TiC5H5Cl3 (P21/m): calculated and measured properties

### Volume
| source | value | notes |
|---|---|---|
| measured | 14.71 Å³/atom | 296 K, diffraction |
| HSE06+D3(BJ) | 13.98 Å³/atom | calculated |
| r2SCAN+D3(BJ) | 14.07 Å³/atom | calculated |
| rVV10 | 13.94 Å³/atom | calculated |
| PET-OMat-S+D3(BJ) (machine-learned potential) | 14.09 Å³/atom | calculated |
| r2SCAN+rVV10 | 13.89 Å³/atom | calculated |

### Formation energy
| source | value | notes |
|---|---|---|
| measured | -609.9 kJ/mol, or -0.4515 eV/atom | formation enthalpy, quoted from the NIST WebBook |
| r2SCAN+rVV10 | -0.575 eV/atom | calculated |